Q: What does PBEsol give for Ag2CuSn in Pmn21 (+1.6% biaxial strain in the (100) plane, other dimensions held)?
A: The calculated Eg is 0.00 eV.

Q: What does PBE give for Al3GaSe6 in R3 (remark: without LO-TO splitting)?
A: The top zone-centre optical mode is 322 cm^-1.

Q: What does PBE give for FeRuCo2Ni2 in Pm (+2% strain along the [010] axis, no transverse cell relaxation)?
A: The average nearest-neighbor distance ⟨dNN⟩ is 2.511 angstrom, the shortest Fe–neighbor distance in the first coordination shell is 2.546 angstrom and the longest center-to-vertex distance in the Fe coordination polyhedron is 2.589 angstrom.

Task: estimate the PBE result for PbTiSb2 in R3m (remark: without LO-TO splitting).
Answer: top zone-centre optical mode 254 cm^-1

Task: estimate the PBE result for ScGaO3 in Cm (remark: doubtful).
Answer: hole effective mass mh* harmonically averaged over directions 2.307 m_e

Q: What does PET-OMat-S (machine-learned potential) give for GaAl2N2As in P3m1?
A: The atomic volume is 14.1 Å³ per atom.

Q: What does PBEsol give for L10 PdNi in P4/mmm?
A: The average DOS within approximately ±0.2 eV of the Fermi level is 1.640 states/eV per atom, the average vF is 2.867 10⁵ m/s, the spin polarisation of the electronic states near the Fermi level is -73.63 %, the VRH shear modulus G is 81.27 GPa, the Hill-averaged Young's modulus is 215.8 GPa and the c11 is 318.8 GPa.

Q: What does r2SCAN give for NiPt in Pm-3m?
A: The atomic volume is 12.9 Å³ per atom.

Task: estimate the rSCAN result for alpha-manganese monoarsenide.
Answer: average DOS within approximately ±0.2 eV of the Fermi level 0.412 states/eV per atom, average vF 5.597 10⁵ m/s, spin polarisation of the electronic states near the Fermi level 12.01 % and max. atomic spin moment ms 3.748 Bohr magnetons
Measurements on MnAs (P63/mmc) find an ordered moment of 2.7 μB (powder, for Mn, 293 K, form factor extrapolated to H = 0, neutron diffraction).

Task: estimate the PBEsol result for thallium arsenic selenide in R3m.
Answer: atomic volume 27.8 Å³ per atom
When Tl3AsSe3 (R3m) is measured, the volume is 28.50 Å³/atom (diffraction).

Q: What does CHGNet 0.3.0 (machine-learned potential) give for 2H-CuAlO2 in P63/mmc (-1.5% uniaxial strain along [0001])?
A: The frequency of the lowest Γ-point optical mode (negative values denote imaginary frequencies) is 40.43 cm^-1.

Q: What does PBEsol give for RePt2Ni in P4/mmm?
A: The basal-plane resistivity scaling figure of merit (ρ0λ) is 4.996 10⁻¹⁶ Ω m², the ρ0λ along c is 5.215 10⁻¹⁶ Ω m², the Poisson's ratio from the Hill-averaged bulk and shear moduli is 0.342, the longitudinal acoustic velocity (polycrystalline average) is 4.864 km/s, the shear sound speed (polycrystalline) is 2.384 km/s and the elastic-constant Debye temperature TD is 332.6 K.